Calculated properties

DFT-PBEsol run on CuIrS₂(112̄0) surface (#166), 14.3 Å film finished: electron affinity = 5.02 eV
HSE06@PBE run on 2H-WS₂ (#194), 2D form, 4 layers finished: electron affinity = 3.67 eV [experimental value: WS2 (R3m): electron affinity 3.62 eV (film, 1 layer, inverse photoemission with UPS)]
DFT (LDA) run on HfSe₂ (#166), 2D form, 1 layer finished: electron affinity = 5.25 eV
DFT-HSE06 run on Ra₂TeF₂(100) surface (#139), 4.4 Å film finished: electron affinity = 1.47 eV